Simulation summary

Cs4ZnSe3 [P21/m] by r2SCAN+rVV10 => formation energy per atom -1.26 eV atom⁻¹
CsRb3Cd4Cl12 [Pm], (12-1) surface by r2SCAN+rVV10 => E_surf 0.40 J/m^2
1T-zirconium disulfide [P-3m1] by r2SCAN => ε_elec from r2SCAN 8.10; vs measured: electronic permittivity = 9.23 (CdI2 type, in the basal plane, 298 K, infrared reflectance)
Ni3In2Sb [P3m1] by r2SCAN => calculated bandgap energy 0.00 eV
GaAl6Sb7 [P63] by DD-r2SCANH with spin-orbit coupling => offset of the lowest direct gap above the band gap computed with DD-r²SCANH 0.00 eV
Ba2Ir9Al9 [P4/nmm] by r2SCAN+rVV10 (remark: the magnetic order is undecided) => largest site-resolved magnetic moment 0.09 μ_B, μ_0M_s 0.00 T, absolute DOS spin polarization at EF 10 %
BaTh2W6Si6C3 [Cmmm] by r2SCAN => surface energy γ of the lowest-energy face in its most stable termination 0.72 J/m^2
indium niobium oxide (In3Nb4O8) [P-6m2] by r2SCAN+rVV10 => ρ 6.49 g/cc, atomization energy per atom 6.01 eV atom⁻¹, DOS at the Fermi level 0.335 per eV per atom
Ag2CdSn3Se2S6 [R-3m] by r2SCAN+rVV10 => calculated minimum vertical gap between the valence and conduction bands 0.90 eV
strontium calcium oxide (SrCaO2) [R-3m] by r2SCAN => hole self-trapping energy 0.31 eV, single-particle level of the hole polaron measured from the VBM 1.10 eV
zirconium aluminum silicide (Zr3Al2Si) [C2/c] by r2SCAN => shear elastic modulus 72 GPa, elastic modulus 180 GPa
Heusler LuPd2Sn by r2SCAN => atomic volume 18.5 A^3/atom; vs measured: volume = 18.34 Å³/atom (diffraction)
terbium nickel silicide (TbNi2Si2) [I4/mmm] by r2SCAN => bulk modulus 147 GPa
KAlAs2S5 [P1], (1-32) surface plane by r2SCAN (remark: may be polar) => E_surf 0.29 J/m^2
copper zinc aluminum selenide (CuZn2AlSe4) [I-42m] by r2SCAN => formation energy per atom -0.80 eV atom⁻¹
lithium zirconium nitride (Li17Zr9N17) [P3m1] by r2SCAN => bulk modulus 134 GPa